Simulation summary

- HgSc4As4Se (space group R3m, #160): GGA-PBEsol cell volume per atom 28 A^3/atom
- Ta2V (space group I4/mmm, #139): r2SCAN meta-GGA cell volume per atom 17 A^3/atom
- Sr4MgCdP2As2 (space group Pm, #6): SevenNet-l3i5 (machine-learned potential) cell volume per atom 29 A^3/atom
- Si (space group Ia-3), -2% biaxial strain in the (001) plane: spline MEAM (force field) cell volume per atom 17 A^3/atom; vs lab value: unstrained Si (Ia-3): volume 18.26 Å³/atom (diffraction)
- LuNbAl4 (space group F-43m, #216): r2SCAN-L cell volume per atom 17 A^3/atom
- CaGa2TiO6 (space group R3, #146): MACE-MPA-0 (machine-learned potential) cell volume per atom 11 A^3/atom
- SrHN (space group I4mm, #107): r2SCAN+D3(BJ) cell volume per atom 14 A^3/atom
- HfTiAu2 (space group P4mm, #99): GGA-PBEsol cell volume per atom 18 A^3/atom
- Mg4Cu2In (space group R-3m, #166): GGA-PBEsol cell volume per atom 18 A^3/atom
- TiWPtCu (space group Pmmm): GGA-PBEsol cell volume per atom 14 A^3/atom
- antifluorite Rb2S (space group Fm-3m, #225): GGA-PBEsol cell volume per atom 38 A^3/atom; vs lab value: volume 37.31 Å³/atom (diffraction)
- TiPb (space group Cmcm, #63): HSE06 hybrid DFT cell volume per atom 22 A^3/atom
- In4CN2O (space group I-42m): MACE-MPA-0 (machine-learned potential) cell volume per atom 16 A^3/atom
- InGaN2 (space group P-4m2, #115), (100) biaxial strain, ε = -1%: GGA-PBEsol cell volume per atom 13 A^3/atom
- Ag2CS3 (space group P2_1/m, #11): HSEsol cell volume per atom 20 A^3/atom
- Zn4SeTe3 (space group Pmm2): PET-MAD-S 1.6+D3(BJ) (machine-learned potential) cell volume per atom 26 A^3/atom